| Formula | Space group | Case | measured | Method | Remark | Result |
|---|---|---|---|---|---|---|
| TaMoSe2Te2 | P3m1 | Bi substituting for Te (next to 3 Mo), under +1.2% of biaxial strain in the (0001) plane, 25% Bi | - | r²SCAN | doubtful | electronic DOS in a window of about ±0.4 eV centered on the Fermi energy 0.572 states/eV per atom |
| rhombohedral ordered Zr0.75Ti0.25N | R-3m | Sc(Zr) (site 2 of 2), on 1 of 12 sublattice sites | - | GGA-PBE | - | electronic DOS in a window of about ±0.4 eV centered on the Fermi energy 0.350 states/eV per atom |
| GeSSe | C2 | Ga substituting for Ge, 1 in 12 | - | r²SCANh | doubtful | total magnetic moment per cell 0.000 μ_B; largest local magnetic moment (spin contribution) 0.000 μ_B |
| orthorhombic In2AlN3 | Imm2 | (010)-oriented surface, 15.2 Å thin film | - | HSE06@PBE | - | calculated lowest direct band-gap energy E_dir 1.638 eV |
| germanium-I | - | (001)-oriented surface, 5.7 Å thick hydrogen-passivated film | - | r²SCAN | - | CBM depth below vacuum 2.97 eV |
| tetragonal Ag2NiSn | P4/nmm | - | - | GGA-PBEsol | - | cell parameter a 4.156 Å; c lattice constant 7.479 Å; crystallographic density Dx 10.11 g/cm³; nearest-neighbor distance averaged over all atoms 2.698 Å; minimum nearest-neighbour distance 2.600 Å |
| triclinic In5AlAs6 | P1 | In(As)[0] (site 5 of 6), 24-atom simulation cell, with respect to the elemental phases | - | r²SCAN | doubtful | ΔEf 2.34 eV |
| orthorhombic AuGa | Pnma | (010)-oriented surface, 3.7 Å thin film | - | RPBE | doubtful | electronic DOS in a window of about ±0.2 eV centered on the Fermi energy 0.347 states/eV per atom |
| orthorhombic NbWS4 | Pmma | S(W)[0], 24-atom supercell | - | PBE+D3(BJ) | - | mean outward relaxation of the nearest neighbours around the defect 0.078 Å; maximum atomic displacement in the host lattice 0.190 Å |
| RuCuAl4 | I422 | - | - | PET-OMAD-S (machine-learned potential) | - | atomic volume 15.1 Å3/atom |
| wurtzite gallium mononitride | P63mc | N(i)[0], N-rich environment, 36 atoms per supercell | - | PBE+D3(BJ) | doubtful: it includes the strain energy of another functional's geometry | ΔEf 4.35 eV |
| rhombohedral InBP2 | R3m | - | - | PET-MAD-S 1.6 (machine-learned potential) | - | minimum optical phonon frequency ω_min at the Γ point (imaginary modes negative) 102.0 1/cm |
| rhombohedral ZnInAlO4 | R3m | (11-20)-oriented surface, 6.6 Å thin film | - | HSE | - | ionization potential 7.20 eV |
| monoclinic HfVTi2Si8 | Cm | - | - | revPBE | - | electronic DOS in a window of about ±0.4 eV centered on the Fermi energy 0.386 states/eV per atom |
| L11 PtPd | R-3m | (11-20)-oriented surface, 5.5 Å thin film | - | GGA-PBEsol | - | work function 5.32 eV |
| corundum-type diindium trioxide | R-3c | (0001)-oriented surface, 9.7 Å thin film | In2O3 (Ia-3): ionisation energy = 8.15 eV | GGA-PBEsol | - | ionization potential 6.59 eV |
| tetragonal Fe2Co3 | I4/mmm | - | - | GGA-PBE | - | cell parameter a 2.832 Å; c lattice constant 14.17 Å; crystallographic density Dx 8.431 g/cm³; nearest-neighbor distance averaged over all atoms 2.431 Å; minimum nearest-neighbour distance 2.423 Å |
| Cu2ZnSnS4 | I-4 | Pb substituting for Cu (site 2 of 2), 1 in 8 | - | GGA-PBE | - | ΔE_sub 1.38 eV |
| MoSi2-type AlAu2 | I4/mmm | - | - | GGA-PBE | - | electronic DOS in a window of about ±0.2 eV centered on the Fermi energy 0.234 states/eV per atom; Fermi-surface average of vF 11.67 10⁵ m/s |
| half-Heusler TiPtSn | - | O(i)[0], 24-atom supercell | - | r²SCAN | - | calculated largest spacing between adjacent energy levels near the Fermi level 0.398 eV; calculated energy separation between the highest filled and lowest empty states 0.398 eV |
| tetragonal Ti4AlSi3 | I4/mmm | Ta(Ti), dopant: Ta, 6.25% | - | GGA-PBEsol | - | electronic DOS in a window of about ±0.4 eV centered on the Fermi energy 0.614 states/eV per atom |
| Si3Ge2Sn | P3m1 | (11-20) surface, 4.0 Å film, hydrogen-capped | - | HSE | - | CBM depth below vacuum 2.69 eV |
| tetragonal RbInS2 | I-42d | (110)-oriented surface, 10.4 Å thin film | - | LDA | - | CBM depth below vacuum 3.41 eV |
| Al3Sb2As | I-4m2 | - | - | MACE-MPA-0+D3(BJ) (machine-learned potential) | - | atomic volume 26.6 Å3/atom |
| monoclinic ordered W0.5Mo0.5S2 | Pm | free-standing 2D crystal, 1-layer slab | bulk W0.5Mo0.5S2 (alloy, P63/mmc): smallest direct gap = 1.92 eV (80 K, reflectance) | GLLB-SC | - | calculated lowest direct band-gap energy E_dir 2.445 eV |
| TaMoS2Se2 | P3m1 | neutral Mo vacancy, 24-atom cell | - | PBE+D3(BJ) | - | mean outward relaxation of the nearest neighbours around the defect -0.002 Å; maximum atomic displacement in the host lattice 0.126 Å |
| Sn | Fm-3m | neutral O interstitial, 27-atom cell, from the pure elements | - | GGA-PBE | doubtful | ΔEf -1.70 eV |
| Ni3Fe | - | thin (111)-oriented layer, thickness of about 8 Å, with substitution of the outermost Ni by Co | - | revPBE | - | work function 4.64 eV |
| chalcopyrite beryllium silicon nitride | - | Be(Si)[0], 32-atom supercell | - | GGA-PBEsol | - | calculated largest spacing between adjacent energy levels near the Fermi level 3.287 eV; calculated energy separation between the highest filled and lowest empty states 0.000 eV |
| orthorhombic ordered InAs0.5Sb0.5 | Pmn21 | (100)-oriented surface, 9.1 Å thin film | - | GGA-PBE | - | nearest-neighbor distance averaged over all atoms 2.710 Å; film thickness (nucleus to nucleus) 7.622 Å; minimum nearest-neighbour distance 2.653 Å |
| orthorhombic ordered Sn0.5Si0.5O2 | Cmmm | (010)-oriented surface, 6.4 Å thin film | - | PW91 | - | calculated band gap 1.62 eV |
| monoclinic BiSb3Te6 | Cm | - | - | PBE+D3(BJ) | - | atomic volume 31.3 Å3/atom |